Computed values

We ran GGA-PBE on In5GaP2Sb4 (space group Cm) and found that its a-axis length is 23.32 Å, its b is 4.484 Å, its unit-cell parameter c is 7.768 Å, its crystallographic density Dx is 5.172 g/cc, its nearest-neighbor distance averaged over all atoms is 2.660 Å and its β (conventional cell) is 109.4 deg. When CdIn2Te4 (I-4) is measured, a = 6.205, c = 12.41 Å (defect chalcopyrite, 298 K) and the density is 5.9 g/cm³ (defect chalcopyrite). We ran GGA-PBEsol on defect chalcopyrite cadmium indium telluride and found that its a-axis length is 6.234 Å, its unit-cell parameter c is 12.42 Å, its crystallographic density Dx is 5.865 g/cc, its nearest-neighbor distance averaged over all atoms is 2.808 Å, its shortest Cd–X distance (X in the first shell) is 2.820 Å and its largest Cd–ligand distance in the first coordination shell is 2.820 Å. Experiment gives KCdSb (P4/nmm) a = 4.778, c = 8.277 Å (tetragonal, powder XRD). When KCdSb (space group P4/nmm, no. 129) is calculated with GGA-PBEsol, the a-axis length is 4.788 Å, the unit-cell parameter c is 8.159 Å, the crystallographic density Dx is 4.853 g/cc, the nearest-neighbor distance averaged over all atoms is 3.147 Å, the shortest Sb–X distance (X in the first shell) is 2.949 Å and the largest Sb–ligand distance in the first coordination shell is 2.949 Å. We ran GGA-PBEsol on CdFeO2 (space group P4/mmm, no. 123) (at 4.5 GPa) and found that its a-axis length is 3.821 Å, its crystallographic density Dx is 7.503 g/cc, its nearest-neighbor distance averaged over all atoms is 2.043 Å, its shortest Fe–X distance (X in the first shell) is 1.911 Å, its largest Fe–ligand distance in the first coordination shell is 1.911 Å and its volume strain εV is -3.184 %. Experiment gives ScGa3 (Pm-3m) a = 4.092 Å (cubic AuCu3-type, powder X-ray diffraction). When L12 ScGa3 (space group Pm-3m) is calculated with GGA-PBE, the a-axis length is 4.126 Å, the crystallographic density Dx is 6.006 g/cc and the nearest-neighbor distance averaged over all atoms is 2.918 Å. We ran GGA-PBE on As2PI (space group R-3m, no. 166) (at 4.5 GPa) and found that its a-axis length is 3.998 Å, its unit-cell parameter c is 18.89 Å, its crystallographic density Dx is 5.861 g/cc, its nearest-neighbor distance averaged over all atoms is 2.688 Å and its average As-site bond length (3 nearest neighbors) is 2.554 Å. We ran GGA-PBE on ZnSiPBi (space group R3m, no. 160) (at 0.5 GPa) and found that its a-axis length is 4.046 Å, its unit-cell parameter c is 21.08 Å, its crystallographic density Dx is 5.558 g/cc, its nearest-neighbor distance averaged over all atoms is 2.449 Å, its shortest P–X distance (X in the first shell) is 2.341 Å and its largest P–ligand distance in the first coordination shell is 2.431 Å. We ran PBE+U on Sb2Ni2Ga2O9 (space group Pbam) and found that its a-axis length is 8.136 Å, its b is 8.337 Å and its unit-cell parameter c is 6.007 Å. We ran GGA-PBEsol on KSr2AsF2 (space group P-6m2) (at 2 GPa) and found that its a-axis length is 3.985 Å, its unit-cell parameter c is 10.12 Å, its crystallographic density Dx is 3.905 g/cc, its nearest-neighbor distance averaged over all atoms is 2.836 Å and its average Sr-site bond length (6 nearest neighbors) is 2.870 Å. When In4Al4As7Sb (space group Pm, no. 6) (-1% biaxial strain in the (001) plane) is calculated with GGA-PBE, the a-axis length is 8.419 Å, the b is 4.214 Å, the unit-cell parameter c is 12.12 Å, the crystallographic density Dx is 4.684 g/cc, the nearest-neighbor distance averaged over all atoms is 2.539 Å and the shortest In–X distance (X in the first shell) is 2.637 Å. When Hf3Nb3C5 (space group Cm, no. 8) is calculated with GGA-PBE, the a-axis length is 5.601 Å, the b is 9.650 Å, the unit-cell parameter c is 5.593 Å, the crystallographic density Dx is 10.20 g/cc, the nearest-neighbor distance averaged over all atoms is 2.163 Å and the β (conventional cell) is 109.6 deg. We ran GGA-PBE on InGaO3 (space group Cm, no. 8) (-1.2% uniaxial strain along [010]) and found that its a-axis length is 12.96 Å, its b is 3.232 Å, its unit-cell parameter c is 6.135 Å, its crystallographic density Dx is 6.126 g/cc, its nearest-neighbor distance averaged over all atoms is 1.964 Å and its shortest O–X distance (X in the first shell) is 1.900 Å. We ran r²SCAN on ThCoGa4 (space group Cmcm, no. 63) (-3% uniaxial strain along [001]) and found that its a-axis length is 4.196 Å, its b is 15.71 Å, its unit-cell parameter c is 6.359 Å, its crystallographic density Dx is 9.034 g/cc, its nearest-neighbor distance averaged over all atoms is 2.539 Å and its shortest Ga–X distance (X in the first shell) is 2.302 Å. When HfC (Fm-3m) is measured, a = 4.64 Å (powder, X-ray diffraction) and the density is 12.7 g/cm³ (face-centred cubic, theoretical density). We ran GGA-PBEsol on rock-salt hafnium monocarbide (space group Fm-3m, no. 225) and found that its a-axis length is 4.609 Å, its crystallographic density Dx is 12.92 g/cc and its nearest-neighbor distance averaged over all atoms is 2.305 Å. Experimentally, LaCo5 (CaCu5 type, P6/mmm) has a density of 7.983 g/cm³ (X-ray density). We ran LDA on LaCo5 (space group Cccm, no. 66) and found that its a-axis length is 4.931 Å, its b is 8.435 Å, its unit-cell parameter c is 7.608 Å, its crystallographic density Dx is 9.101 g/cc, its nearest-neighbor distance averaged over all atoms is 2.413 Å and its shortest La–X distance (X in the first shell) is 2.633 Å. When Mo3NiC2 (space group P63/mmc, no. 194) is calculated with GGA-PBE, the a-axis length is 3.014 Å and the unit-cell parameter c is 18.10 Å.